DFT results

As measured, unstrained CdO3Sn (Pnma) has a band gap of 3.0 eV (powder). CdO<sub>3</sub>Sn (space group #11) (uniaxially strained by -0.75% along [010]) was studied in r2SCAN-L, where its calculated band gap equals 1.00 eV.
Within MS2, Ag<sub>2</sub>Y (space group #139) is found to have a calculated band gap of 0.00 eV.
GaO<sub>6</sub>Sc<sub>3</sub> (space group #164) (in the Sc<sub>3</sub>InO<sub>6</sub> lattice) was studied in revM11, where its calculated band gap equals 9.14 eV.
Within hybrid DFT (HSE06), Ag<sub>2</sub>FrRbTe<sub>2</sub> (space group #164) (applied [11-20]–[1-100] shear of +1.12%) is found to have a calculated band gap of 1.17 eV.
Br<sub>2</sub>FLa (space group #194) (uniaxially strained by -0.75% along [11-20]) was studied in HSE06+D3, where its calculated band gap equals 5.11 eV.
Within DFT-PBEsol, STa (space group #187) is found to have a calculated band gap of 0.00 eV.
ordered Mg<sub>0.5</sub>Cd<sub>0.25</sub>Zn<sub>0.25</sub>Te (space group #25) (applied [010]–[100] shear of +3.38%) was studied in GW (G0W0 from HSE06), where its calculated band gap equals 2.84 eV.
Within evGW@r2SCAN, CdH4O2Br2 (space group C2/m) is found to have a calculated band gap of 6.53 eV.
Within DD-RSH-CAM, ordered InSbS<sub>1.5</sub>Se<sub>1.5</sub> (space group #160) is found to have a calculated band gap of 1.23 eV.
Within DFT (r2SCAN), NTi<sub>2</sub> (space group #63) is found to have a calculated band gap of 0.00 eV.
MoS<sub>2</sub> (space group #187) was studied in hybrid DFT (HSE06), where its calculated band gap equals 1.80 eV.
Within DFT-PBEsol, Ga<sub>2</sub>NP (space group #156) (in the Ga<sub>2</sub>NAs lattice) is found to have a calculated band gap of 0.00 eV.
NiAgCu2 (space group P2/m) was studied in DFT (LDA), where its calculated band gap equals 0.00 eV.
Within MGGAC, Ge<sub>3</sub>O<sub>2</sub>Se<sub>4</sub> (space group #1) is found to have a calculated band gap of 2.26 eV.
BaLu<sub>4</sub>O<sub>8</sub>Pb (space group #38) (-1.5% (001) biaxial strain) was studied in hybrid DFT (HSE06), where its calculated band gap equals 3.98 eV.
Within DFT-PBEsol, GaGeNaS<sub>4</sub> (space group #82) is found to have a calculated band gap of 2.71 eV.
Within LAK, VRu2Si (space group Fm-3m) (at 2.5 GPa) (remark: not the ground state) is found to have a calculated band gap of 0.00 eV.
In the lab, Br6Cs2Ti (Fm-3m) shows an optical gap of 1.9 eV (powder, diffuse reflectance). Within r2SCAN+rVV10, Br<sub>6</sub>Cs<sub>2</sub>Ti (space group #225) is found to have a calculated band gap of 1.82 eV.
When BaSi2 (Pnma) is measured, the band gap is 1.3 eV (orthorhombic BaSi2 type, 300 K, indirect). Within evGW@r2SCAN, orthorhombic BaSi<sub>2</sub> is found to have a calculated band gap of 1.54 eV.
Ag2CuGeS4 (space group I-4) was studied in HSE12s, where its calculated band gap equals 0.00 eV.
Experimentally, unstrained AlGeMn (P4/nmm) has a band gap of 0 eV (metallic, no gap). Cu2Sb-type AlGeMn ((110) biaxial strain, ε<sub>∥</sub> = +2%, ε<sub>⊥</sub> = 0) was studied in rev-vdW-DF2, where its calculated band gap equals 0.00 eV.
Within hybrid DFT (HSE06), GeSiO4 (space group Cmmm) (at 16 GPa) is found to have a calculated band gap of 6.04 eV.
HI<sub>3</sub>Rb<sub>4</sub> (space group #65) was studied in DFT-PBEsol, where its calculated band gap equals 3.26 eV.
SrCaO2 (space group P4/mmm) (at 2 GPa) was studied in DFT (LDA), where its calculated band gap equals 3.17 eV.
Within HSE12s, Al<sub>4</sub>Bi<sub>3</sub>Sb (space group #215) is found to have a calculated band gap of 0.81 eV.
Within DFT (r2SCAN), BaCu<sub>2</sub>S<sub>4</sub>Si (space group #121) is found to have a calculated band gap of 1.56 eV.
Within GW (G0W0 from HSE06), NaSc2NbO6 (space group R3) is found to have a calculated band gap of 6.13 eV.
Within M05-2X, Al<sub>2</sub>C<sub>3</sub>N<sub>6</sub> (space group #167) is found to have a calculated band gap of 7.05 eV.
In experiments on In0.25Ga0.75N (alloy, P63mc), the band gap is 2.55 eV (film, 105 nm, 295 K, optical transmission). Within r2SCAN+rVV10, luzonite-type In<sub>0.25</sub>Ga<sub>0.75</sub>N (uniaxially strained by +1% along [110]) is found to have a calculated band gap of 1.25 eV.
RuAgZn2 (space group P4/mmm) (on the lattice of RuCuZn2) was studied in DFT (LDA), where its calculated band gap equals 0.00 eV.
Experiment gives HgS (F-43m) an optical gap of 0.54 eV (film, absorption edge from transmission and reflection). Within HSEsol, β-HgS (space group #216) (uniaxially strained by -1% along [001]) is found to have a calculated band gap of 0.31 eV.
ordered CaS<sub>0.8</sub>Se<sub>0.2</sub> (space group #12) was studied in B1WC, where its calculated band gap equals 3.20 eV.